Calculated properties

r²SCAN+U run on CuO2 (copper peroxide) in #58 finished: max. atomic moment = 0.61 Bohr magnetons, magnetization = 0.00 T, E(lowest non-FM order) − E(FM) = -46 meV per magnetic atom
r²SCAN+rVV10 run on W3RhP2 in #131 finished: average volume per atom = 14.7 A^3/atom
hybrid DFT (HSE06) run on Y2MgZrO6 in #146 finished: calculated band gap Eg = 6.16 eV
DFT (r2SCAN) run on Ga2IrO6 in #136 finished: average volume per atom = 10.2 A^3/atom
DFT (r2SCAN) run on MnZr2Se4 in #12 finished: magnetization M = 0.00 μB/atom
DFT (r2SCAN) run on AuScO in #2 finished: ΔEf = -2.33 eV per atom
GW (G0W0@r²SCAN) run on BF3 (boron trifluoride) in #14 finished: calculated band gap Eg = 14.47 eV
r²SCAN+rVV10 run on AgBi3 in #2 finished: ΔEf = 0.03 eV per atom
r²SCAN+U run on BaTi2O4 in #13 finished: calculated band gap Eg = 1.27 eV
DFT (r2SCAN) run on Nb3C2N in #194 finished: magnetization M = 0.00 μB/atom
DFT (r2SCAN) run on FeRuO4 in Pnc2 finished: modulus of rigidity = 97 GPa, tensile modulus = 253 GPa
DFT (r2SCAN) run on cubic perovskite silver niobate finished: ρ = 6.65 g cm⁻³, decomposition energy (negative if stable) = 45 meV per atom, E_coh per atom = 5.62 eV per atom [lab value: AgNbO3 (phase not stated): density 6.8 g/cm³ (theoretical (X-ray) density)]
DFT (r2SCAN) run on SrNiAg in I4/mmm finished: average volume per atom = 23.2 A^3/atom
DFT (r2SCAN) run on Cu2GaGe in #11 finished: average volume per atom = 15.5 A^3/atom
r²SCAN+U run on MoAsO4 in #9 finished: modulus of rigidity = 62 GPa, tensile modulus = 142 GPa
r²SCAN+D4 run on Zr2SBr2 in R-3m finished: modulus of rigidity = 27 GPa, tensile modulus = 68 GPa
hybrid DFT (HSE06) run on Hf3Ta2Al2Si in Cmcm finished: calculated band gap Eg = 0.00 eV
DFT (r2SCAN) run on CoTi2WN5 in #31 finished: magnetization M = 0.00 μB/atom
DFT (r2SCAN) run on W2Ni3B in #194 finished: average volume per atom = 11.2 A^3/atom
r²SCAN+rVV10 run on Cs2CoBr4(001) in #62 finished: ionization potential = 5.15 eV
DFT (PBEsol) run on SrFe2Si2(001) in #139, no spin finished: γ_surf = 1.20 J/m²
DD-r²SCANH with spin-orbit coupling run on CdBr2Cl3 in #1 finished: DD-r²SCANH direct–fundamental gap difference Eg,dir − Eg = 0.00 eV
DFT (r2SCAN) run on Na2RuTaO6 in #14 finished: modulus of rigidity = 101 GPa, tensile modulus = 247 GPa
DFT (r2SCAN) run on YCu3Ge2 in P4/nmm finished: magnetization M = 0.00 μB/atom
HSE06, with r²SCAN's spin-orbit correction and a shift set by hand run on YCdAsO in #129, light: lamp, lifetime: 1, gap: HSE06, bands: semilocal, shift: 0.3 (remark: with an input set by hand) finished: calculated band gap Eg in the photovoltaic cell = 1.72 eV
r²SCAN+rVV10 run on BaLaO2 in #166 finished: calculated band gap Eg = 0.00 eV
r²SCAN+U+rVV10 run on delafossite copper gallium oxide finished: bulk modulus B0 = 176 GPa [lab value: bulk modulus 202 GPa (delafossite, powder)]
r²SCAN+rVV10 run on Mn3As2 in #12 finished: average volume per atom = 16.4 A^3/atom
r²SCAN+rVV10 run on CuHgPCl in #14 finished: ΔEf = -0.37 eV per atom
DFT (r2SCAN) run on Nb12O29 in #12 (remark: the magnetic order is undecided) finished: max. atomic moment = 0.10 Bohr magnetons, magnetization = 0.03 T, absolute DOS spin polarization at EF = 57 %, E(lowest non-FM order) − E(FM) = 7 meV per magnetic atom
r²SCAN+rVV10 run on NbAs3O3 in #2, no spin finished: ΔEf = -1.52 eV per atom
DFT (r2SCAN) run on Co20Ni3B6(100) in #225 finished: γ_surf = 2.67 J/m²